MnP-type tungsten monophosphide | DFT (r2SCAN) | ρ(300 K): 39 uOhm cm; vs measured: resistivity = 40 μΩ cm (orthorhombic MnP-type (B31), single crystal, 295 K, four-probe resistivity)
MgScAu₂ [Fm-3m] | DFT (r2SCAN) | ρ(300 K): 13 uOhm cm
V₂CO [R3m] | DFT (PBEsol) | ρ(300 K): 52 uOhm cm
Ti₂GaSb₃ [P-4m2] | DFT (r2SCAN) | ρ(300 K): 35 uOhm cm
ordered W₀.₇₅Mo₀.₂₅ [P4/nmm] | DFT (r2SCAN) | ρ(300 K): 6 uOhm cm
Ru2AgNi [P4mm] | DFT (r2SCAN) | ρ(300 K): 16 uOhm cm
ZrTiAu [Imma] | DFT (r2SCAN) (remark: doubtful) | ρ(300 K): 112 uOhm cm
beta-tungsten diphosphide, applied [010]–[100] shear of +6.75% | DFT (PBEsol) | ρ(300 K): 38 uOhm cm
ordered Ta₀.₅Nb₀.₅Co₃ [Fm-3m], +2% (110) biaxial strain | DFT (PBEsol) | ρ(300 K): 13 uOhm cm
TaZrC₂ [Pmmn], fixed TaNbC₂ cell | DFT (PBEsol) | ρ(300 K): 13 uOhm cm
Ti4C3O [Cmmm] | DFT (r2SCAN) | ρ(300 K): 16 uOhm cm
CuNi₂Si [P4/mmm] | DFT (r2SCAN) | ρ(300 K): 10 uOhm cm
LaPdGaSn [R3m] | DFT (PBEsol) | ρ(300 K): 32 uOhm cm
Ba₂NiAuAs₂ [P-6m2] | DFT (r2SCAN) | ρ(300 K): 30 uOhm cm
Cu₂IrAg [Pmmm], fixed Ru₂IrAg cell | DFT (PBEsol) | ρ(300 K): 20 uOhm cm
Zr₂AgIn [Pmmm] | DFT (PBEsol) | ρ(300 K): 21 uOhm cm
NbB₄ [P6₃/mmc] | DFT (PBEsol) | ρ(300 K): 16 uOhm cm
Pt3AuZn4 [P4/mmm] | DFT (r2SCAN) | ρ(300 K): 7 uOhm cm
TiTaRu4Al2 [P4/mmm] | DFT (PBEsol) | ρ(300 K): 19 uOhm cm
LaLuPS [R3m] | DFT (r2SCAN) | ρ(300 K): 17 uOhm cm
W2Mo2Ge3Si5 [P4mm] | DFT (PBEsol) | ρ(300 K): 19 uOhm cm
MoPt₄ [I4/m] | DFT (PBEsol) | ρ(300 K): 24 uOhm cm
ZrV₂B₆ [P6/mmm] | DFT (r2SCAN) | ρ(300 K): 12 uOhm cm
V₆PtZn [Pm-3] | DFT (PBEsol) (remark: doubtful) | ρ(300 K): 121 uOhm cm
IrGe2 [Fm-3m] | DFT (PBEsol) | ρ(300 K): 21 uOhm cm
ordered Ba₀.₅Sr₀.₅Al₂ [Imm2] | DFT (r2SCAN) (remark: doubtful) | ρ(300 K): 31 uOhm cm
ZrMoN [P4/nmm], +1% uniaxial strain along [110], other dimensions held | DFT (PBEsol) | ρ(300 K): 18 uOhm cm
Ca4CdAs [P4/mmm] | DFT (r2SCAN) | ρ(300 K): 31 uOhm cm
Zr6AuSn [Pm-3] | DFT (PBEsol) | ρ(300 K): 37 uOhm cm
ordered Pd₂Ge₀.₅Si₀.₅ [P4mm], fixed Ni₄GeSi cell | DFT (PBEsol) | ρ(300 K): 13 uOhm cm
Ta₃Pd₂Zn [P4mm] | DFT (PBEsol) | ρ(300 K): 43 uOhm cm
Hf2NbIn [P4/mmm] | DFT (PBEsol) | ρ(300 K): 38 uOhm cm